DFT results

InBr (indium monobromide) (Cmcm) was studied in PBE0, where its electronic part of the relative permittivity (ε_el) equals 5.98. In the lab, it shows an electronic permittivity of 6.5.
Within vdW-DF3-opt2, orthorhombic iridium monosilicide is found to have a calculated band gap of 0.00 eV.
olivine-type cadmium orthogermanate was studied in RPBE, where its lattice constant a equals 11.560 Å, its length of lattice vector b equals 6.764 Å and its cell parameter along the c axis equals 5.330 Å. Measurements on Cd2GeO4 (Pnma) find a = 11.12, b = 6.57, c = 5.19 Å (diffraction, on the paper's own axes).
Within r2SCANh, CaFe4Sb12 (Im-3) (remark: in its own antiferromagnetic order) is found to have a magnetic moment of 0.00 μ_B/atom.
Within SCAN, zinc-blende ZnS is found to have a TO phonon frequency at Γ of 272 1/cm. In experiments on it, the zone-centre TO phonon is 282 cm⁻¹ (zincblende).
zinc-blende aluminium antimonide was studied in r2SCAN-L, where its ΔE_f equals -0.27 eV/atom. Experiment gives it a formation enthalpy of -50.2 kJ/mol (cubic, 298 K).
CeCoIn5 (P4/mmm) was studied in r2SCAN+rVV10, where its ΔE_f equals -0.33 eV/atom.
Within rVV10, B2 IrAl (Pm-3m) is found to have a volume per atom of 14.0 A^3/atom.
Within PBE, zircon dysprosium orthovanadate is found to have a shear modulus (isotropic average) of 49.8 GPa, a Young's modulus (isotropic average) of 132 GPa, an isotropic Poisson's ratio of 0.329, an elastic modulus C11 of 231 GPa, an elastic modulus C12 of 44.6 GPa and an elastic modulus C13 of 82.8 GPa. Experiment gives it a C11 of 242 GPa (tetragonal I4_1/amd, 298 K, Brillouin scattering) and a C12 of 50 GPa (tetragonal I4_1/amd, 298 K, Brillouin scattering).
Ba4Au3Ge20 (Pm-3n) was studied in r2SCAN+rVV10, where its ΔE_f equals -0.38 eV/atom.
C15 PrPt2 was studied in PBE+D3, where its volume per atom equals 19.4 A^3/atom. When PrPt2 (Fd-3m) is measured, the volume is 19.09 Å³/atom (diffraction).
Within PBE, full-Heusler Ru2VSi (remark: in its own antiferromagnetic order) is found to have a magnetic moment of 0.00 μ_B/atom.
Within BLYP, FeB-type lanthanum monosilicide (Pnma) is found to have a magnetic moment of 0.00 μ_B/atom.
Within PBE, schafarzikite (FeSb2O4) is found to have a spin magnetic moment of Fe of 3.33 μB. Experiment gives it an ordered moment of 3.8 μB (for Fe, 4.2 K).
Within HSEsol, diaspore (aluminium oxide hydroxide) (Pnma) is found to have an elastic modulus C33 of 282 GPa, an elastic modulus C44 of 102 GPa and an elastic modulus C66 of 137 GPa.
ScCu2 (I4/mmm) was studied in optB88-vdW, where its lattice constant a equals 3.311 Å and its cell parameter along the c axis equals 8.278 Å.